{"formula": "Co₃Si", "sg": "Pm-3m, #221", "case": "spins alternating (111) planes", "xc": "optB86b-vdW", "average volume per atom [Å^3/atom]": 10.3}
{"formula": "Mg₃TiRh₄", "sg": "P4/mmm, #123", "case": "+2.4% uniaxial strain along [001]", "xc": "DFT-r2SCAN", "average volume per atom [Å^3/atom]": 14.7}
{"formula": "Cu₂GaAlO₄", "sg": "P-3m1, #164", "xc": "revTPSS", "average volume per atom [Å^3/atom]": 10.5}
{"formula": "NaCl-type indium(II) telluride", "case": "-1% uniaxial strain along [110]", "xc": "r2SCAN+D3(BJ)", "average volume per atom [Å^3/atom]": 29.3, "experiment": "unstrained InTe (Fm-3m): volume 29.22 Å³/atom (diffraction)"}
{"formula": "CsRbLi₂Te₂", "sg": "P4mm, #99", "xc": "MACE-MPA-0 (machine-learned potential)", "average volume per atom [Å^3/atom]": 34.7}
{"formula": "CH₈N₄O₄Te", "sg": "P-1, #2", "case": "+2% biaxial strain in the (100) plane", "xc": "r2SCAN+rVV10", "average volume per atom [Å^3/atom]": 9.3}
{"formula": "LaCuOSe (lanthanum copper oxyselenide)", "sg": "P4/nmm, #129", "xc": "DFT-r2SCAN", "average volume per atom [Å^3/atom]": 18.1, "experiment": "volume 18.19 Å³/atom (diffraction)"}
{"formula": "Mo₂Co₅NiAl₄", "sg": "I4/mmm, #139", "xc": "DFT-HSE06", "average volume per atom [Å^3/atom]": 11.6}
{"formula": "In₂PbC", "sg": "P6₃/mmc, #194", "xc": "r2SCAN+SOC", "average volume per atom [Å^3/atom]": 21.0}
{"formula": "Bi₂RuFeO₆", "sg": "P4/mmm, #123", "xc": "MACE-MPA-0 (machine-learned potential)", "average volume per atom [Å^3/atom]": 12.5}
{"formula": "WV₂S₄Se₂", "sg": "P3m1, #156", "xc": "r2SCAN+D3(BJ)", "average volume per atom [Å^3/atom]": 19.0}
{"formula": "Hf₅ZrSe₃", "sg": "R3, #146", "xc": "MS-B86bl", "average volume per atom [Å^3/atom]": 20.9}
{"formula": "Ag₂AlGaSe₄", "sg": "I-4, #82", "xc": "DFT-HSE06", "average volume per atom [Å^3/atom]": 24.9}
{"formula": "YbRuO₃", "sg": "Pnma, #62", "xc": "DFT-r2SCAN", "average volume per atom [Å^3/atom]": 11.3}
{"formula": "Zn₇S₅SeTe", "sg": "R3m, #160", "case": "+0.5% uniaxial strain along [0001]", "xc": "PET-MAD-S 1.6 (machine-learned potential)", "average volume per atom [Å^3/atom]": 21.3}
{"formula": "ErZrCo2", "sg": "Fm-3m", "case": "+1.5% biaxial strain in the (110) plane", "xc": "DFT-PBEsol", "average volume per atom [Å^3/atom]": 16.4}
{"formula": "MgSc2SnO6", "sg": "R3", "xc": "SevenNet-l3i5 (machine-learned potential)", "average volume per atom [Å^3/atom]": 11.8}
{"formula": "PdGe₂", "sg": "Cmce, #64", "xc": "DFT-HSE06", "average volume per atom [Å^3/atom]": 17.3}
{"formula": "Ca₄Au₃Sb", "sg": "I4/mmm, #139", "xc": "PET-MAD-S 1.6 (machine-learned potential)", "average volume per atom [Å^3/atom]": 24.9}
{"formula": "NbWRu2Ni4Si10", "sg": "C2", "xc": "DFT-r2SCAN", "average volume per atom [Å^3/atom]": 14.3}
{"formula": "In₂ZrBr₆", "sg": "R-3, #148", "xc": "r2SCAN+rVV10", "average volume per atom [Å^3/atom]": 31.9}
{"formula": "AgCu3Zn4", "sg": "P4/mmm", "xc": "r2SCAN+D3(BJ)", "average volume per atom [Å^3/atom]": 12.9}
{"formula": "SiO₂ (silicon(IV) oxide)", "sg": "P2₁, #4", "xc": "DFT (LDA)", "average volume per atom [Å^3/atom]": 12.8, "experiment": "SiO2 (P3221): volume 12.55 Å³/atom (diffraction)"}
{"formula": "ZnTe (zinc telluride)", "sg": "P6₃/mmc, #194", "xc": "PBEsol+D3", "average volume per atom [Å^3/atom]": 22.2, "experiment": "ZnTe (F-43m): volume 28.08 Å³/atom (diffraction)"}